Computed values

HSE run on B2 ZrCo in Pm-3m (remark: not the ground state) finished: density of states N(E) averaged over approximately E_F ± 0.2 eV = 0.352 states/eV per atom, spin polarization near the Fermi level = 42.94 %, largest local spin magnetic moment μ_spin = 1.768 Bohr magnetons
GGA-PBEsol run on chalcopyrite AlCuS2, -3% biaxial strain in the (110) plane (remark: without LO-TO splitting) finished: highest optical phonon frequency at Γ = 456 cm⁻¹; vs lab value: unstrained AlCuS2 (I-42d): highest zone-centre phonon = 446 cm⁻¹ (single crystal, 300 K, Raman scattering)
optB88-vdW run on SnZrO4 in Cmmm, at 4 GPa finished: lowest ω_opt(Γ) (< 0 if imaginary) = 95.21 cm⁻¹
HSE run on Ga2Al2SbAs3 in Pmm2, +0.75% biaxial strain in the (001) plane finished: cell volume per atom = 25 Å³/atom
BLYP run on D022 Ni3V, +1.6% uniaxial strain along [001] finished: density of states N(E) averaged over approximately E_F ± 0.2 eV = 0.783 states/eV per atom, average Fermi velocity = 2.520 10⁵ m/s, strain energy = 1.748 meV atom⁻¹, applied uniaxial stress (σ > 0 for tension) = 2.770 GPa
LC-ωPBE run on MgLi2I4 in C2/m finished: computed bandgap energy = 9.0 eV
HSE run on Ga5AlCo4Rh2 in I4/mmm (remark: doubtful) finished: E_f = -0.5 eV atom⁻¹
GGA-PBEsol run on PdV in P4/mmm finished: electrical resistivity at 300 K = 16 uOhm cm
HSE run on AlCuNiTi in F-43m finished: density of states N(E) averaged over approximately E_F ± 0.2 eV = 0.324 states/eV per atom, average Fermi velocity = 4.343 10⁵ m/s, isotropic shear modulus μ (Hill approximation) = 71.59 GPa, modulus of elasticity (Hill average) = 186.9 GPa, elastic constant C11 = 211.8 GPa, elastic constant C12 = 134.5 GPa
GAM run on α-PbO2 in Pbcn, +3.6% shear strain between [001] and [100] finished: strain energy = 2.874 meV atom⁻¹, shear stress = 1.725 GPa
HSE run on Ga2Ir in Fm-3m finished: E_f = -0.5 eV atom⁻¹
mBEEF run on K2GeH6 in Fm-3m finished: E_f = -0.1 eV atom⁻¹
GGA-PBEsol run on Ag3Na3As2 in R-3m finished: B_0 = 35 GPa
PET-MAD-S 1.6 (machine-learned potential) run on LiScAuTl in F-43m finished: cell volume per atom = 19 Å³/atom
HSE run on Zn2ScY in Fm-3m finished: E_f = -0.4 eV atom⁻¹
HSE run on Zn2GeTe4 in I-4 finished: cell volume per atom = 30 Å³/atom
B3LYP run on monoclinic WO3 in P21/c, -3% uniaxial strain along [100] (remark: doubtful) finished: cell volume per atom = 14 Å³/atom; vs lab value: unstrained WO3 (P21/c): volume = 13.24 Å³/atom (diffraction)
PET-OMAD-S+D3(BJ) (machine-learned potential) run on Li6S2Se in I4/mmm, -0.75% biaxial strain in the (001) plane finished: strain energy = 0.505 meV atom⁻¹, average of the two in-plane principal stresses (tension taken as positive) = -0.738 GPa
HISS run on Pb3CdSe3Te in R3m finished: B_0 = 26 GPa
GGA-PBEsol run on ordered Mg0.5Hg0.5S in R3m, at 2 GPa finished: cell volume per atom = 23 Å³/atom
GGA-PBEsol run on Nb in Fddd, +0.75% biaxial strain in the (010) plane finished: density of states N(E) averaged over approximately E_F ± 0.2 eV = 1.108 states/eV per atom, average Fermi velocity = 5.569 10⁵ m/s, strain energy = 0.999 meV atom⁻¹, average of the two in-plane principal stresses (tension taken as positive) = 1.362 GPa
r²SCAN run on La6N4SeS in C2/m finished: E_f = -1.8 eV atom⁻¹
r²SCAN+D3(BJ) run on HfVGa in P4/nmm finished: cell volume per atom = 16 Å³/atom
GGA-PBEsol run on ordered Sc0.5Al0.5N in P4/mmm, at 1.5 GPa (remark: without LO-TO splitting) finished: highest optical phonon frequency at Γ = 637 cm⁻¹